Simulation summary

1. GaCd₂PN₄ [Pmn2₁]: PET-OMat-S (machine-learned potential) (remark: without LO-TO splitting) maximum zone-center phonon frequency (no LO-TO splitting) 889 cm^-1
2. YScO₃ (yttrium scandate) [Imma], at 15 GPa: PBEsol calculated minimum direct band gap 3.823 eV
3. CaWO₄ (calcium tungstate) [I4₁/a]: PET-OMAD-S (machine-learned potential) c44 28.65 GPa, Γ-point frequency of the computational cell's topmost phonon branch 897.6 cm^-1, VRH Poisson's ratio 0.348, v_L (polycrystal) 4.357 km s⁻¹, transverse wave speed c_T in a polycrystalline solid 2.104 km s⁻¹, elastic Debye temperature θ_D 300.9 K [measured: C44 = 34 GPa (single crystal, 293 K), Poisson's ratio = 0.299 (tetragonal, 293 K, Hill average of single-crystal elastic constants), longitudinal speed of sound = 4.616 km/s (tetragonal, 293 K, Hill average of single-crystal elastic constants), transverse speed of sound = 2.465 km/s (tetragonal, 295 K, Hill average of single-crystal elastic constants), Debye temperature = 246.5 K (from elastic constants extrapolated to 0 K, counting 2 ions (Ca, WO4) per formula unit)]
4. ZrCaH₆ [Fm3̄m]: GLLB-SC calculated bandgap energy 4.94 eV
5. HfSe₃ (hafnium triselenide) [P2₁/m], -1.5% uniaxial strain along [010]: r2SCAN+D3(BJ) unit-cell edge length a 5.410 Å, b-axis lattice constant 3.668 Å, c-axis length 9.498 Å, ρ 7.383 g cm⁻³, average nearest-neighbor distance 2.527 Å, minimum first-shell distance around Hf 2.697 Å [measured: HfSe3 (P21/m): a = 5.379 Å (295 K, powder X-ray diffraction, on the paper's own axes)]
6. Ni2AgIn [P4/mmm]: OFR2 mean atomic volume 14.1 Å3/atom
7. Ta₄NbTi [F4̄3m]: PBEsol (remark: without LO-TO splitting) maximum zone-center phonon frequency (no LO-TO splitting) 270 cm^-1
8. ordered AlSe₀.₅S₀.₅ [Pmn2₁]: r²SCAN (remark: doubtful) CBM effective mass 1.35 m_0
9. ordered Ba₀.₅Ca₀.₅SO₄ [R3̄]: DD-r2SCANH calculated bandgap energy 10.45 eV
10. Ti₂ZrN [Cmmm]: PBEsol K_0 149 GPa
11. BiIn₂SbS₆ [Pmn2₁]: HSE06 longest center-to-vertex distance in the S coordination polyhedron 3.149 Å
12. RhOsFeGe [F4̄3m]: LDA (VWN) net magnetic moment μ 0.95 μB per atom
13. CuAuCa₂P₂ [P6̄m2]: r²SCAN unit-cell edge length a 4.150 Å, c-axis length 7.920 Å, ρ 5.659 g cm⁻³, average nearest-neighbor distance 2.626 Å
14. Na₂HOCl [P2₁/m]: SevenNet-0 (machine-learned potential) mean atomic volume 15.9 Å3/atom
15. Cu2STe [P-4m2], +2.4% biaxial strain in the (100) plane: r²SCAN electron-phonon interaction constant lambda 0.492, 300 K electron mean free path 6.104 nm
16. CdSnO3 [P21/m], -0.75% uniaxial strain along [010]: WC mean atomic volume 15.4 Å3/atom